Simulation summary

ReCl3 in R-3m
functional: optB86b-vdW
cell parameter a: 10.228 Å
unit cell dimension c: 20.247 Å
measured: a = 10.27, c = 20.37 Å

LiGaSe2 in Pna21
functional: PBE+D3
calculated minimum direct band gap: 2.23 eV
measured: band gap = 3.65 eV (single crystal, 298 K)

GaP
functional: BEEF-vdW
C33: 122 GPa
C44: 63.7 GPa
C66: 63.7 GPa
measured: C44 = 70.47 GPa (single crystal, 300 K)

Li2SO4·H2O in P21
functional: B3LYP
average volume per atom: 10.6 A^3/atom
measured: volume = 10.33 Å³/atom (diffraction)

rhombohedral BiFeO3 in R3c
functional: HSE06, corrected for spin-orbit coupling
formation energy per atom: -1.32 eV atom⁻¹

BaZnF4 in Cmc21
functional: rev-vdW-DF2, Reuss's bound, as under hydrostatic pressure
incompressibility: 54 GPa

alunite (KAl3(SO4)2(OH)6)
functional: HSE06+D3
shear modulus (isotropic average): 57.1 GPa
effective isotropic Young modulus Y: 135 GPa
isotropic Poisson's ratio: 0.179
C11: 202 GPa
C12: 51.4 GPa
C13: 28.9 GPa

orthorhombic LaScO3
functional: revPBE
cell parameter a: 5.873 Å
b: 8.203 Å
unit cell dimension c: 5.728 Å
measured: a = 5.794, b = 8.095, c = 5.678 Å (295 K, on the paper's own axes)

laurite (RuS2)
functional: RPBE
average volume per atom: 15.3 A^3/atom
measured: volume = 14.72 Å³/atom (diffraction)

NaAlGe in P4/nmm
functional: vdW-DF3-opt2
formation energy per atom: -0.22 eV atom⁻¹

hcp Mg in P63/mmc
functional: r2SCAN+D4
average volume per atom: 22.5 A^3/atom
measured: volume = 23.79 Å³/atom (diffraction)

L21 Ni2NbAl
functional: vdW-DF3-opt2
formation energy per atom: -0.45 eV atom⁻¹